First-principles data

According to HSE, SnPbSSe (R3m) ((0001)-plane biaxial strain: +2.4%) has a strain energy per atom of 6.657 meV per atom and a half-trace of the in-plane stress tensor (compression negative) of 1.808 GPa.
At the r²SCAN level, ordered Hf₀.₅Zr₀.₅O₂ (Pmn2₁) (+3% strain applied along the [100] axis) shows a static dielectric constant ε_0 of 28.7. Experimentally, Hf0.5Zr0.5O2 (orthorhombic Pca2_1 (ferroelectric), Pca21) has a static permittivity of 32 (film, 10 nm, 300 K, capacitance-electric field measurement).
At the LDA level, ordered CdS₀.₅Te₀.₅ (P4̄m2) (+2.4% strain applied along the [100] axis) shows a volume of 28.5 Å^3/atom.
According to r²SCAN, Ag7TaO6 (R3) (remark: doubtful) has an average high-frequency dielectric constant of 6.117 and a long-wavelength refractive index n_∞ averaged over polarisation directions of 2.473.
At the SevenNet-0+D3(BJ) (machine-learned potential) level, H₃OCl (R3m) (remark: without LO-TO splitting) shows a highest Γ-point phonon frequency of 2861 cm⁻¹.
At the r²SCAN level, ZrHf₃C (Pm3̄m) shows a density of 11.14 g/cm^3, an average nearest-neighbor distance of 2.473 angstrom, a lattice parameter a of 4.567 angstrom and an average nearest-neighbor distance at the 6-coordinate C site of 2.283 angstrom.
According to vdW-DF-cx, hcp iron (P6₃/mmc) has a volume of 9.9 Å^3/atom. As measured, Fe (Im-3m) has a volume of 11.73 Å³/atom (diffraction).
At the optB88-vdW level, CsCl-type nickel monoaluminide ([001]–[110] shear strain: +4.5%) shows a lowest zone-center optical phonon frequency (negative if imaginary) of 249.5 cm⁻¹.
According to rSCAN, Sn₃S₂Se (Immm) has an E_form of -0.41 eV atom⁻¹.
According to r²SCAN, LiCaAs (I4/mmm) has a volume of 21.9 Å^3/atom.
At the rVV10 level, WZrS₂Te₂ (P3m1) shows a volume of 24.5 Å^3/atom.
At the HSE level, LaAgPt2Al2 (Cccm) shows a volume of 18.8 Å^3/atom.
At the vdW-DF2 level, RhCoO₄ (P2/m) shows a calculated band gap E_g of 0.00 eV.
According to BLYP, NiMnF₆ (R3̄) (remark: doubtful: it includes the strain energy of another functional's geometry) has an E_form of -2.28 eV atom⁻¹.
At the HSE level, Cs₃FrCl₄ (Cmmm) shows a Θ_D (elastic) of 123.2 K.
At the LDA+SOC level, Nb2C (Pnnm) shows a calculated band gap E_g of 0.00 eV. Experimentally, NbC0.5 (alloy, orthorhombic) has a band gap of 0 eV (a metal, no gap).
At the HSE level, AlZr2Sn (I4/mmm) shows a K_0 of 109 GPa.
According to r²SCAN, 2H delafossite silver aluminate (remark: without LO-TO splitting) has a highest Γ-point phonon frequency of 807 cm⁻¹. Measurements on AgAlO2 (3-layer polytype, R-3m) find a highest zone-centre phonon of 711 cm⁻¹ (powder, Raman).
According to GGA-PBEsol, Ga₂HgS₂Se₂ (C2) has a K_0 of 39 GPa.
According to HISS, NiIrCoAl (Pmmm) (remark: doubtful: it relaxed to a cell whose proportions differ from the given one's by over 8%) has a lowest zone-center optical phonon frequency (negative if imaginary) of 151.3 cm⁻¹.
At the r²SCAN level, TiSiC2 (P-4m2) (at 3 GPa) shows a lattice parameter a of 3.174 angstrom, a unit cell dimension c of 4.597 angstrom, a density of 3.586 g/cm^3, an average nearest-neighbor distance of 1.932 angstrom, a distance from carbon to the closest atom in its first coordination shell of 1.903 angstrom and a longest C bond length in the first coordination shell of 2.019 angstrom.
At the r²SCAN level, RhIrMoW (Pmmm) shows a volume of 14.7 Å^3/atom.
At the SevenNet-l3i5 (machine-learned potential) level, NbMg₃SbO₈ (R3m) shows a volume of 12.4 Å^3/atom.
At the HSE level, PdAlO2 (R-3m) shows a volume of 10.3 Å^3/atom.